According to r²SCAN+rVV10, tetragonal As2OSr4 in I4/mmm has a theoretical density of 4.52 g/cm3, a decomposition energy ΔEd (compound minus competing phases) of -43 meV atom⁻¹ and an atomization energy per atom of 4.27 eV/atom.

At the HSE06 level, monoclinic AgMgPS4 in Pc shows a calculated Eg of 3.05 eV.

At the a learned potential (on structures that it relaxed and DFT didn't) level, triclinic Hf5O13Sc2 in P1 (ion: Li, by: interstitial, directions: 1) shows an Em (Li_i, lowest-barrier path, MLIP) of 1.81 eV.

According to r²SCAN, triclinic CsPbRbS3 in P-1 has a cell volume per atom of 36.1 Å³/atom.

According to PBEsol, orthorhombic BCU in Cmcm has a theoretical density of 12.54 g/cm3, a decomposition energy ΔEd (compound minus competing phases) of -28 meV atom⁻¹ and an electronic density of states at the Fermi level N(EF) of 1.15 per eV per atom.

At the HSE06 level, monoclinic HfLi17MnO36Ta17 in Cm shows a calculated Eg of 2.50 eV.

At the r²SCAN level, hexagonal F3RbZn in P6_3/mmc shows a shear modulus of 31 GPa and a Young modulus of 81 GPa.

According to r²SCAN+rVV10, tetragonal Ga2Ge6Sc3TeZr6 in P-4m2 has a cell volume per atom of 19.5 Å³/atom.

According to r²SCAN+rVV10, orthorhombic ordered WTe1.5Se0.5 in Cmce has an E_f of -0.20 eV/atom.

At the r²SCAN level, a neutral oxygen monovacancy (V_O) in triclinic B8Cr3NiO24Ru4 in P-1 shows a total magnetic moment change ΔM upon vacancy formation of 2 Bohr magnetons.

At the r²SCAN+rVV10 level, monoclinic Hg3S2Se in Cc shows a cell volume per atom of 26.7 Å³/atom.

At the r²SCAN level, tetragonal Al2Ga6HfTi2Zn in P4/mmm shows an E_f of -0.38 eV/atom.

According to the study of a defect in HSE06 (with r²SCAN+rVV10's lattice and size correction), a hydrogen interstitial (H_i) in orthorhombic F4HgRb2 in Cmce has a HSE06 formation energy of H_i⁺ at the VBM (H2 gas reference) of -2.05 eV.

At the r²SCAN level, orthorhombic NbS3Ta in Cmc2_1 shows a largest atomic magnetic moment of 0.86 Bohr magnetons, a magnetization of 0.00 T, an absolute value of the spin polarization at EF of 0.00 % and an energetic preference for ferromagnetism over the lowest-lying alternative ordering of -116 meV per magnetic atom.

At the r²SCAN+rVV10 level, monoclinic Au2S3Si in Cc shows an E_f of -0.29 eV/atom.

At the the study of a defect (r²SCAN+rVV10, against HSE06's band edges) level, boron at the carbon position (B_C) in monoclinic ordered Ge0.075Si0.925C in Cm shows a ΔEf of the defect at midgap under optimal growth conditions for its formation of 1.57 eV.

At the r²SCAN level, Ba2GdO3F in P4/nmm shows a largest atomic magnetic moment of 6.81 Bohr magnetons, a magnetization of 0.00 T and an energetic preference for ferromagnetism over the lowest-lying alternative ordering of -1 meV per magnetic atom.

At the r²SCAN level, triclinic CuHfNb7O21Ru in P1 shows a magnetization M of 0.00 μB per atom.

According to r²SCAN+rVV10, tetragonal KSb4Ta30W4 in P4/mmm has a theoretical density of 14.66 g/cm3, a decomposition energy ΔEd (compound minus competing phases) of 73 meV atom⁻¹, an atomization energy per atom of 7.66 eV/atom and an electronic density of states at the Fermi level N(EF) of 0.89 per eV per atom.

At the r²SCAN level, a (010)-oriented surface of orthorhombic B3Ti2 in Cmcm shows a specific surface energy of 2.47 J/m².

At the HSE06 level, alpha-BiO4Ta shows a calculated Eg^dir of 4.47 eV and a calculated electronic band gap Eg with SOC included of 4.16 eV. Experiment gives BiO4Ta (phase not stated) a band gap of 2.6 eV. Experiment gives BiO4Ta (P-1) a band gap of 3.06 eV (powder, UV-vis diffuse reflectance).

According to PBEsol, rhombohedral C2LiO2TaZr2 in R-3m has a bulk elastic modulus of 167 GPa.

According to HSE06, orthorhombic N2Te3Y4 in Pnma has a calculated Eg^dir of 1.96 eV and a calculated electronic band gap Eg with SOC included of 1.80 eV.

At the r²SCAN level, a (010)-oriented surface of orthorhombic HfN10Ta5 in Amm2 shows a specific surface energy of 0.88 J/m².

According to r²SCAN, Li8Ti12B32F in R3m has a theoretical density of 3.30 g/cm3, a decomposition energy ΔEd (compound minus competing phases) of 20 meV atom⁻¹, an atomization energy per atom of 5.98 eV/atom and an electronic density of states at the Fermi level N(EF) of 0.12 per eV per atom.

According to r²SCAN+rVV10, monoclinic BiS2 in P2_1/c has a magnetization M of 0.00 μB per atom.

According to r²SCAN, tetragonal GdLiO4Si in P4_122 (remark: the magnetic order is undecided) has a largest atomic magnetic moment of 6.82 Bohr magnetons, a magnetization of 0.00 T and an energetic preference for ferromagnetism over the lowest-lying alternative ordering of -1 meV per magnetic atom.

At the r²SCAN+rVV10 level, orthorhombic Ag3S4V in Pmc2_1 shows a magnetization M of 0.00 μB per atom.

According to r²SCAN, orthorhombic ordered In0.5Al0.5Br2 in Pnna has a cell volume per atom of 34.8 Å³/atom.

At the r²SCAN+rVV10 level, orthorhombic AlSbSe4 in I222 shows an E_f of -0.40 eV/atom.

According to HSE06, tetragonal BiCa12NaSn4Te18 in P4/mmm has a calculated Eg of 0.57 eV.

At the r²SCAN, initial state alone level, CsCl-type RuSi in Pm-3m (element: Ru) shows an average Ru 3d5/2 binding energy in the initial-state approximation of 279.96 eV and a site-to-site spread (max − min) of Ru 3d5/2 binding energies in the initial-state approximation of 0.00 eV.